At the hybrid DFT (HSE06) level, cadmium(II) oxide in No. 225 shows a lattice constant a of 4.706 Å. Measurements on it find a = 4.69 Å (sodium chloride structure, 298 K).
At the RPBE level, CuCd(SeO$_3$)$_2$ in No. 14 (remark: it relaxed far from the starting structure) shows a computed least direct gap of 1.03 eV.
According to DFT-LDA, BaHo2CuO5 in Pnma has a formation energy of -3.08 eV per atom.
At the RPA level, CsCl-type ScAu (on the r2SCAN structure) shows a formation energy of -0.79 eV per atom. When it is measured, the formation enthalpy is -152 kJ/mol.
At the HSE06, corrected for spin-orbit coupling level, zinc-blende GaSb in F-43m shows a computed band gap of 0.50 eV. Experimentally, it has a band gap of 0.73 eV (298 K).
According to DFT (PBE), europium difluoride in No. 225 has an elastic constant C33 of 111 GPa, an elastic constant C44 of 26.4 GPa and an elastic constant C66 of 26.4 GPa. Experiment gives it a C44 of 29.91 GPa (single crystal).
According to B3LYP, cubic Laves phase NdIr$_2$ has a volume of 19.3 Å³ per atom. Experimentally, it has a volume of 18.33 Å³/atom (diffraction).
At the rev-vdW-DF2 level, monoclinic ZrO2 in P21/c shows a formation energy of -3.63 eV per atom. In the lab, it shows a formation enthalpy of -1100 kJ/mol (monoclinic, 298 K).
At the G0W0@r2SCAN, plus r2SCAN's shift by spin-orbit coupling level, Ba$_4$Ga$_4$SnSe$_{12}$ in No. 114 (on the r2SCAN+rVV10 structure) shows a computed least direct gap of 2.79 eV. Experiment gives Ba4Ga4SnSe12 (P-421c) a band gap of 2.16 eV (tetragonal).
According to DFT (r2SCAN), matlockite-type bismuthyl bromide has a formation energy of -1.24 eV per atom. Experimentally, it has a formation enthalpy of -297 kJ/mol.
At the DFT (r2SCAN) level, half-Heusler TiCoSn (remark: in its own antiferromagnetic order) shows a net magnetic moment of 0.00 μB per atom. Experimentally, it has a saturation moment per atom of 0.119 μB (C1_b half-Heusler).
According to HSE06+D3, xenotime yttrium orthophosphate (remark: the highest polar mode's) has a TO phonon at Γ of 1090 cm⁻¹.